r²SCAN+D3(BJ) run on Cu2HfSe3 (space group P21/m) finished: volume = 21.2 Å³ per atom
PET-OMat-S (machine-learned potential) run on Ge1 Ni1 Ru1 Si1 (space group P2_1) finished: volume = 13.0 Å³ per atom
PBEsol run on Ba2 Hg1 Sb2 (space group Cmc2_1) finished: volume = 36.4 Å³ per atom
PBEsol run on C5 Ge3 Pb4 Si4 (space group Imm2) finished: volume = 18.5 Å³ per atom
r²SCAN run on YGaSc4Al4N10 (space group C2) finished: volume = 10.4 Å³ per atom
r²SCAN+rVV10 run on Ba1 Ni2 Si1 (space group P6_3/mmc) finished: volume = 19.5 Å³ per atom
PBEsol run on Ir4 Nb1 V3 (space group I4/mmm) finished: volume = 14.0 Å³ per atom
r²SCAN run on MnCo2NiPt4 (space group Fmm2) finished: volume = 13.7 Å³ per atom
r²SCAN run on Au1 Ca2 Pt1 (space group P4/mmm) finished: volume = 22.2 Å³ per atom
PET-OMAD-S (machine-learned potential) run on antifluorite Mg2C finished: volume = 13.3 Å³ per atom
r²SCAN run on Ti3Nb3C2 (space group Pmm2) finished: volume = 14.8 Å³ per atom
HSE06 run on Co1 Cu4 S7 Si2 (space group C2) (remark: not the ground state) finished: volume = 18.0 Å³ per atom
PET-OMat-S (machine-learned potential) run on Fe2 Pb2 Sn1 V1 (space group Amm2) finished: volume = 19.8 Å³ per atom
r²SCAN+D3(BJ)-ATM run on ordered Mg0.4Zn0.6O (space group C2) finished: volume = 11.7 Å³ per atom
r²SCAN run on FePdSb4 (space group P21/c) finished: volume = 21.8 Å³ per atom
r²SCAN run on PbSe (space group P63/mmc) finished: volume = 29.9 Å³ per atom [experimental value: PbSe (Fm-3m): volume = 28.71 Å³/atom (diffraction)]